Compound	Space group	Theory	Volume [Å3/atom]	experiment
monoclinic magnesium antimonide	P2/m	DFT (r2SCAN)	28.2	Mg3Sb2 (P-3m1): volume = 26.18 Å³/atom (diffraction)
Ti2GeO6	Pbcn	DFT (r2SCAN)	9.8	-
tetragonal TlRbO₂	I4̄2d	DFT (r2SCAN)	20.1	-
monoclinic CAsOF₇	Cm	r2SCAN+D4	13.2	-